Computed values

Formula	Symmetry	System	expt.	Theory	V/N [Å3/atom]
SnSiGe2	No. 156	uniaxially strained by -2.4% along [11-20]	-	PET-MAD-S 1.6+D3(BJ) (machine-learned potential)	24.5
1T-HfS2	P-3m1	+1.5% biaxial strain in the (0001) plane	-	DFT-LDA	21.4
Al2MnNi	P4/mmm	-3% biaxial strain in the (100) plane	-	DFT (PBE)	12.2
L12 Pt3Zn	No. 221	-	volume = 14.75 Å³/atom (diffraction)	PBE+rVV10L	15.0